Computed values

Compound & Symmetry & System & Theory & Remark & V/N [Å^3/atom] & experiment \\
\hline
BaCa3P4As4 & No. 8 & - & DFT (r2SCAN) & - & 23.5 & - \\
B8 aluminum arsenide & - & - & r2SCAN-L & - & 18.1 & AlAs (F-43m): volume = 22.67 Å³/atom (diffraction) \\
KMgCuS2 & No. 13 & under 1.5 GPa pressure & DFT (r2SCAN) & - & 22.2 & - \\
Y4AsP2Se & P2/m & -1.5% biaxial strain in the (001) plane & DFT (r2SCAN) & - & 23.1 & - \\
HgBe3S3Se & R3m & - & MACE-MPA-0 (machine-learned potential) & - & 17.9 & - \\
Sc3Ni6Zn2In & No. 71 & - & hybrid DFT (HSE06) & - & 14.1 & - \\
KLaIn2I5Cl & No. 1 & - & hybrid DFT (HSE06) & - & 47.9 & - \\
Ni2AuGa & No. 123 & - & OFR2 & - & 12.8 & - \\
RbAuS2 & No. 127 & - & DFT (r2SCAN) & - & 26.8 & - \\
SnSiGe5C & No. 8 & - & PET-OMAD-S (machine-learned potential) & - & 20.3 & - \\
MnFePt4Ni4 & No. 10 & - & hybrid DFT (HSE06) & not the ground state & 13.6 & - \\
TiRuNiAl & F-43m & - & hybrid DFT (HSE06) & - & 13.1 & - \\
ZrAuGe & No. 187 & - & hybrid DFT (HSE06) & - & 18.2 & - \\
rhombohedral perovskite LaCuO3 & - & -0.5% equibiaxial strain in (10-10) & DFT-LDA & - & 11.1 & unstrained LaCuO3 (R-3c): volume = 11.54 Å³/atom (diffraction) \\
SrIr2O6 & No. 162 & - & DFT (PBEsol) & - & 13.7 & - \\
TiV2SiC4 & P3m1 & - & DFT (PBEsol) & - & 11.4 & - \\
VSi2C3 & P3m1 & - & DFT (PBEsol) & - & 10.7 & - \\
AsNO & No. 9 & - & DFT-LDA & - & 14.3 & - \\
YTiC & P4/nmm & - & hybrid DFT (HSE06) & - & 17.6 & - \\
Ta2WVP4 & No. 187 & - & vdW-DF2 & - & 16.1 & - \\
Zr3MnO & Pm-3m & -1% uniaxial strain along [110] & DFT (PBEsol) & - & 16.7 & - \\
LiZnPS4 (lithium zinc thiophosphate) & No. 82 & - & MACE-MPA-0 (machine-learned potential) & - & 21.6 & volume = 20.96 Å³/atom (diffraction) \\
TaCo2B2 & Fmmm & - & optB86b-vdW & - & 9.5 & - \\
MgZnTl2F6 & No. 225 & - & DFT (r2SCAN) & - & 13.8 & - \\